{"compound": "Ga3AlP3As", "space_group": "R3m, #160", "system": "-3% biaxial strain in the (11-20) plane", "method": "GGA-PBEsol", "hole effective mass (harmonic mean over directions) [m₀]": 0.250, "strain energy [meV/atom]": 21.33, "avg. in-plane stress (+ = tension) [GPa]": -5.471}
{"compound": "NbWMo2Ge8", "space_group": "Pmmm", "system": "-1% uniaxial strain along [100]", "method": "GGA-PBE", "computed band-gap energy [eV]": 0.00}
{"compound": "PtCuAl", "space_group": "P3m1", "system": "at 9 GPa", "method": "PBEsol+SOC", "density of states within about 0.2 eV of the Fermi energy [states/eV per atom]": 0.439, "mean magnitude of the group velocity on the Fermi surface [10⁵ m/s]": 6.722}
{"compound": "Co3Ni2Si10", "space_group": "R-3m", "system": "-2% uniaxial strain along [1-100]", "method": "LDA", "density of states within about 0.4 eV of the Fermi energy [states/eV per atom]": 0.239}
{"compound": "MoW3", "space_group": "Ama2, #40", "method": "EAM (force field)", "volume per atom [Å^3/atom]": 16.6}
{"compound": "Ga2PAs", "space_group": "Pmn21, #31", "system": "-1% biaxial strain in the (001) plane", "method": "PBE+D3(BJ)", "strain energy [meV/atom]": 1.748, "avg. in-plane stress (+ = tension) [GPa]": -1.266}
{"compound": "ZrMoSiN", "space_group": "R3m", "method": "LDA", "remark": "without LO-TO splitting", "highest-frequency Γ mode without LO–TO splitting [1/cm]": 580}
{"compound": "TiSSe", "space_group": "P3m1, #156", "method": "r²SCAN", "density of states within about 0.2 eV of the Fermi energy [states/eV per atom]": 0.180, "mean magnitude of the group velocity on the Fermi surface [10⁵ m/s]": 3.548}
{"compound": "Ag2In2SeTe3", "space_group": "C2, #5", "method": "GGA-PBEsol", "formation energy per atom [eV atom⁻¹]": -0.25}
{"compound": "Rh4SiAs", "space_group": "R-3m, #166", "method": "GGA-PBEsol", "density of states within about 0.2 eV of the Fermi energy [states/eV per atom]": 0.515}
{"compound": "FeNiB2", "space_group": "I-4m2, #119", "system": "+3.6% biaxial strain in the (100) plane, other dimensions held", "method": "GGA-PBE", "density of states within about 0.2 eV of the Fermi energy [states/eV per atom]": 0.605, "degree of spin polarisation around EF [%]": -13.87, "maximum spin magnetic moment on a single atom [μ_B]": 1.483, "strain energy [meV/atom]": 35.41, "avg. in-plane stress (+ = tension) [GPa]": 18.03}
{"compound": "InAlO3", "space_group": "R3c, #161", "system": "-0.5% biaxial strain in the (11-20) plane", "method": "HSE06@PBE", "computed lowest direct bandgap [eV]": 4.053}
{"compound": "Ge2Sb2Te5", "space_group": "Cm, #8", "method": "GGA-PBEsol", "volume per atom [Å^3/atom]": 29.8}
{"compound": "Al7Mo", "space_group": "Pm-3, #200", "method": "PET-MAD-S 1.6 (machine-learned potential)", "formation energy per atom [eV atom⁻¹]": -0.13}
{"compound": "WMo2VSe8", "space_group": "Pm", "method": "r2SCAN+D3(BJ)", "crystallographic density Dx [g/cm3]": 7.209, "mean nearest-neighbor separation [Å]": 2.514, "lattice parameter a [Å]": 5.955, "unit-cell edge length b [Å]": 3.296, "lattice parameter c [Å]": 12.46, "conventional-cell β [degrees]": 94.56}
{"compound": "Li2TaNbO6", "space_group": "R3", "system": "+1% biaxial strain in the (0001) plane", "method": "GGA-PBEsol", "remark": "doubtful", "electron effective mass m* [m₀]": 1.21}
{"compound": "TaMo2Co8Ni", "space_group": "Pmm2", "method": "GGA-PBE", "volume per atom [Å^3/atom]": 11.8}
{"compound": "HfZrS4", "system": "atomically thin sheet, +3.6% uniaxial strain along a shortest lattice vector", "method": "HSE06@PBE", "computed band-gap energy [eV]": 2.23}
{"compound": "GeSi11", "space_group": "P-4m2, #115", "system": "+3.6% biaxial strain in the (001) plane", "method": "LDA", "computed band-gap energy [eV]": 0.00}
{"compound": "Ca2NH", "space_group": "P-3m1, #164", "system": "+1.5% shear strain between [11-20] and [1-100]", "method": "GGA-PBE", "strain energy [meV/atom]": 0.507, "tangential stress [GPa]": 0.655}
{"compound": "Li3PbGaTe4", "space_group": "P-43m, #215", "method": "BLYP", "remark": "doubtful: the gap is so narrow that the bands may be inverted", "electron effective mass m* [m₀]": 0.25}
{"compound": "InCrV2O8", "space_group": "C2/m, #12", "system": "-2% biaxial strain in the (001) plane", "method": "GGA-PBEsol", "lattice parameter a [Å]": 8.196, "unit-cell edge length b [Å]": 5.508, "lattice parameter c [Å]": 6.458, "crystallographic density Dx [g/cm3]": 4.519, "mean nearest-neighbor separation [Å]": 1.759, "shortest V nearest-neighbour distance [Å]": 1.664}
{"compound": "NiZrF6", "space_group": "Fm-3m, #225", "method": "PET-OMat-S (machine-learned potential)", "G_Hill [GPa]": 35.72, "VRH-averaged elastic modulus E [GPa]": 93.92, "C11 [GPa]": 195.3, "C12 [GPa]": 28.99, "C44 [GPa]": 18.63}
{"compound": "BaCaTiO4", "space_group": "I4mm", "system": "+0.8% biaxial strain in the (100) plane", "method": "rigid-ion Morse (force field)", "volume per atom [Å^3/atom]": 14.1}
{"compound": "ReMoO6", "space_group": "Amm2, #38", "method": "GGA-PBE", "remark": "doubtful: it includes the strain energy of another functional's geometry", "formation energy per atom [eV atom⁻¹]": -1.72}
{"compound": "RuPtCu2Al8", "space_group": "C2", "system": "+1% biaxial strain in the (001) plane, other dimensions held", "method": "GGA-PBE", "density of states within about 0.4 eV of the Fermi energy [states/eV per atom]": 0.461, "strain energy [meV/atom]": 2.341, "avg. in-plane stress (+ = tension) [GPa]": 2.404}
{"compound": "Cu2O", "space_group": "Pn-3m, #224", "method": "rSCAN", "computed band-gap energy [eV]": 0.68, "experimental value": "band gap = 2.2 eV (cuprite)"}
{"compound": "KScSn2O6", "space_group": "P4/mmm, #123", "method": "HSE", "computed lowest direct bandgap [eV]": 3.437}
{"compound": "PtCo3Ge2Si2", "space_group": "Pm, #6", "method": "r²SCAN", "density of states within about 0.2 eV of the Fermi energy [states/eV per atom]": 0.358}
{"compound": "Cu4GeP10", "space_group": "R3m, #160", "method": "MACE-MPA-0 (machine-learned potential)", "G_Hill [GPa]": 32.60, "VRH-averaged elastic modulus E [GPa]": 82.10, "C11 [GPa]": 94.04, "C12 [GPa]": 23.56, "C13 [GPa]": 35.70, "C33 [GPa]": 150.9}
{"compound": "ScGe2InTe5", "space_group": "P3m1, #156", "system": "at 1 GPa", "method": "rSCAN", "computed band-gap energy [eV]": 0.00}
{"compound": "MgTi2O5", "space_group": "Cmc21, #36", "method": "SevenNet-l3i5 (machine-learned potential)", "formation energy per atom [eV atom⁻¹]": -2.98, "experimental value": "MgTi2O5 (Cmcm): formation enthalpy = -2509 kJ/mol (298 K, NIST-JANAF thermochemical tables)"}